Computed values

Formula, Symmetry, System, Functional, V/N [Å^3/atom], expt.
BiRu2O7, I212121, -, DFT (r2SCAN), 13.2, -
Ni₂BeGa intermetallic, P4/mmm, -, DFT (r2SCAN), 10.3, -
Lu7ThV5Re2OsB32, Pm, -, hybrid DFT (HSE06), 9.9, -
La₂SiP₂S₂, Imma, -, DFT (r2SCAN), 25.7, -
AlGe₃Sb, Pnma, -, HSE06+D3, 24.5, -
CsBaTaWO6, F-43m, -, DFT (r2SCAN), 13.6, -
stannite Cu2HgSiTe4, I-42m, -, DFT (r2SCAN), 28.0, -
Sn₄GePI, I4̄, -, r2SCANh, 30.9, -
calcium iron oxide (Ca₉FeO₁₀), C2/m, -, r2SCAN+U, 13.4, -
Sb5Te11, R-3m, -, rev-vdW-DF2, 33.2, -
nickel platinum sulfide (NiPtS₂), I4₁22, -, DFT (r2SCAN), 17.3, -
molybdenum oxide (Mo₂O₃), Pbcn, -, r2SCAN+U, 11.6, -
strontium gold telluride (Sr₂AuTe), R3̄m, -, r2SCAN+rVV10, 34.5, -
beryllium aluminum oxide (BeAl₂O₄), R3̄, -, DFT (r2SCAN), 10.3, BeAl2O4 (Pnma): volume = 8.16 Å³/atom (diffraction)
technetium iridium silicide (TcIrSi₃), Pbcn, -, DFT (r2SCAN), 14.1, -
Ga3N2O2F11, C2/c, -, r2SCAN+rVV10, 11.8, -
lutetium osmium silicide (LuOsSi₃), I4mm, -, DFT (r2SCAN), 16.8, -
nickel oxide (Ni₇O₈), Fm3̄m, -, r2SCAN+U, 9.5, -
potassium strontium oxide (K₁₃Sr₆O₆), P4/mmm, -, DFT (r2SCAN), 48.2, -
lithium aluminum tungsten oxide (LiAlW₂O₈), Cm, -, r2SCAN+U, 11.8, -
cadmium platinum oxide (CdPt₃O₄), Pm3̄n, -, DFT-PBEsol, 12.1, -
CaMgSn intermetallic, F4̄3m, -, DFT (r2SCAN), 30.2, CaMgSn (Pnma): volume = 26.68 Å³/atom (diffraction)
Ba(IO₃)₂·H₂O, C2/c, -, r2SCAN+rVV10, 14.5, volume = 14.91 Å³/atom (diffraction)
MoSiO₄, I4₁/amd, no spin, r2SCAN+U, 10.5, -